Computed values

When FeAsTe [P21/c] (no spin) is calculated with r2SCAN, the formation energy is -0.12 eV/atom.
When Re<sub>5</sub>Os<sub>2</sub>B<sub>4</sub> [No. 166] is calculated with r2SCAN, the shear modulus is 225 GPa and the Young's modulus is 563 GPa.
We ran r2SCAN on InGa3O3N2 [P63mc] and found that its volume is 11.5 Å³/atom.
We ran HSE06 on Sr2SiS4 [P21/m] and found that its calculated least direct gap is 4.17 eV. Experiment gives Sr2SiS4 (P21/m) an optical gap of 4.35 eV (roughly, the onset of absorption, at an unstated temperature, by diffuse reflectance, on a powder).
When Eu<sub>2</sub>HF<sub>3</sub> [No. 224] is calculated with r2SCAN, the largest atomic moment is 6.75 μB, the magnetisation is 1.69 T and the lead of parallel spins over the best other order is 6 meV per magnetic atom.
We ran r2SCAN+D4 on lutetium oxide chloride [No. 166] and found that its density is 6.83 g/cm³ and its energy above competing phases is -98 meV/atom.
When ScAl(BO3)2 [R-3] is calculated with r2SCAN, the volume is 8.9 Å³/atom.
We ran r2SCAN on BaSrRhH<sub>5</sub> [No. 129] and found that its density is 4.59 g/cm³, its energy above competing phases is 4 meV/atom and its cohesive energy is 3.27 eV/atom.
We ran rev-vdW-DF2 on ThSeBr<sub>2</sub> [No. 12] and found that its formation energy is -1.75 eV/atom.
When KCaBr3 [Pm-3m] is calculated with r2SCAN, the formation energy is -2.14 eV/atom.
We ran HSE06 on ordered Cs<sub>0.5</sub>K<sub>0.5</sub>AgTe [No. 164] and found that its calculated least direct gap is 1.45 eV.
We ran r2SCAN+U+rVV10 on ZnMoCl<sub>4</sub> [No. 12] and found that its magnetic moment is 0.67 μB/atom.